Computed values

[GGA-PBEsol] tetragonal Cd2 Te3 Zn1 (space group I-4m2): lattice parameter a = 4.478 Å, unit-cell edge length c = 19.17 Å, density ρ = 5.816 g/cm3, avg. NN distance rNN = 2.727 Å
[r²SCAN] MgAgAs-type ErNiSb, under biaxial strain of -2.25% in the (001) plane, other dimensions fixed: average electron speed at the Fermi level = 0.182 10⁵ m/s, spin polarization ratio near the Fermi energy = -99.03 %, maximum local spin moment = 2.895 μ_B
[GGA-PBE] SiGe7 (space group Cm), +2% biaxial strain in the (010) plane: N(E) within ~0.2 eV of EF = 0.036 states/eV per atom, strain energy per atom = 8.513 meV/atom, average in-plane stress (σxx + σyy)/2 (tensile > 0) = 2.829 GPa
[GGA-PBEsol] wurtzite InSb (space group P63mc): volume = 35 Å^3/atom; vs expt.: InSb (F-43m): volume 34.12 Å³/atom (diffraction)
[HSEsol] trigonal magnesium silicon nitride (space group P3m1): calculated minimum vertical band gap = 2.852 eV; vs expt.: MgSiN2 (Pna21): smallest direct gap 6.35 eV (film, optical transmittance)
[HSE06@PBE] trigonal Mo1 S3 Se1 W1 (space group P3m1), (0001) in-plane biaxial strain of +2%: calculated minimum vertical band gap = 1.369 eV
[PET-MAD-S 1.6 (machine-learned potential)] monoclinic Hf1 Si4 Ti2 W1 (space group Pm): bulk modulus B0 = 164 GPa
[GGA-PBEsol] orthorhombic Si4 Ti1 V1 Zr2 (space group Pmm2), external pressure of 3 GPa: calculated E_gap = 0.0 eV